With r²SCAN+U, we obtain for monoclinic CuScTi$_{10}$O$_{22}$ (space group C2/m) a volume of 12 Å³ per atom.

With r²SCAN+rVV10, we obtain for tetragonal NaLiLa$_{6}$Co$_{4}$Zn$_{2}$B$_{4}$ (space group P4mm) a volume of 20 Å³ per atom.

With r²SCAN+rVV10, we obtain for orthorhombic NH$_{4}$Cd$_{2}$F$_{5}$ (space group Pmmn) a volume of 10 Å³ per atom.

Calculations on trigonal CaY$_{4}$Si$_{3}$O$_{13}$ (space group P-3) with r²SCAN+rVV10 yield a volume of 12 Å³ per atom.

With r²SCAN+rVV10, we obtain for orthorhombic BaPdC$_{8}$ (space group Pmm2) a volume of 12 Å³ per atom.

Calculations on cubic Cu$_{6}$SbAs (space group I2$_{1}$3) with r2SCAN yield a volume of 15 Å³ per atom.

With r2SCAN, we obtain for monoclinic LaMoN$_{3}$ (space group C2/c) a volume of 16 Å³ per atom.

With r²SCAN+rVV10, we obtain for monoclinic Cd$_{4}$ZnBe$_{3}$S$_{8}$ (space group C2) a volume of 20 Å³ per atom.

Calculations on rhombohedral Sr$_{7}$Ta$_{2}$O$_{12}$ (space group R32) with r2SCAN yield a volume of 16 Å³ per atom.

With r2SCAN, we obtain for tetragonal V$_{2}$MnB$_{2}$ (space group P4/mbm) a volume of 9 Å³ per atom.

Calculations on monoclinic Cu$_{2}$SiSe$_{3}$ (space group P2$_{1}$/c) with r²SCAN+rVV10 yield a volume of 20 Å³ per atom.

Calculations on rhombohedral KNdS$_{2}$ (space group R-3m) with r²SCAN+rVV10 yield a volume of 27 Å³ per atom. As measured, KNdS2 (R-3m) has a volume of 27.39 Å³/atom (301 K, diffraction).

With r2SCAN, we obtain for trigonal MgCo$_{2}$N$_{2}$ (space group P-3m1) a volume of 9 Å³ per atom.

With r2SCAN, we obtain for orthorhombic Ba$_{3}$SnS$_{5}$ (space group Pnma) a volume of 30 Å³ per atom.

With r²SCAN+U+rVV10, we obtain for KMoReO7 (space group Cmc21) a volume of 15 Å³ per atom.

With r²SCANh, we obtain for tetragonal Zn$_{15}$PbSn$_{8}$Si$_{8}$P$_{32}$ (space group P-4) a volume of 21 Å³ per atom.

With r2SCAN, we obtain for Zr$_{2}$InC MAX phase a volume of 18 Å³ per atom.

With r²SCAN+U+rVV10, we obtain for La2NiO4 (space group Cmce) a volume of 13 Å³ per atom. Experiment gives it a volume of 13.39 Å³/atom (diffraction).

With r2SCAN, we obtain for rhombohedral LiLa$_{3}$MgO$_{6}$ (space group R-3c) a volume of 13 Å³ per atom.

Calculations on rhombohedral Mg$_{4}$Pd$_{5}$Sb$_{4}$ (space group R3m) with r²SCAN+rVV10 yield a volume of 19 Å³ per atom.

Calculations on 1T-platinum disulphide with optB86b-vdW yield a volume of 18 Å³ per atom. In experiments on it, the volume is 18.26 Å³/atom (diffraction).

Calculations on monoclinic BeHfN$_{2}$ (space group Cm) with r2SCAN yield a volume of 11 Å³ per atom.

Calculations on Cu2TiO3 (space group C2/m) with r²SCAN+U yield a volume of 14 Å³ per atom.

With PBEsol, we obtain for tetragonal Sr$_{29}$Pb$_{2}$La$_{2}$Cr$_{31}$O$_{128}$ (space group I-4) a volume of 14 Å³ per atom.